PBEsol predicts that GeHf2N4 (Pm, no. 6) has a volume of 14.7 Å³ per atom.
PBE+D3 gives Mg2SiGeN4 (Pc, no. 7) ((010) in-plane biaxial strain of -0.75%) a volume of 11.4 Å³ per atom.
PBE gives YP (Fm-3m) a volume of 22.7 Å³ per atom. In the lab, it shows a volume of 22.57 Å³/atom (diffraction).
GFN1-xTB (tight binding) gives Si3C2Ge (Cm, no. 8) ((001) in-plane biaxial strain of +0.75%) a volume of 14.7 Å³ per atom.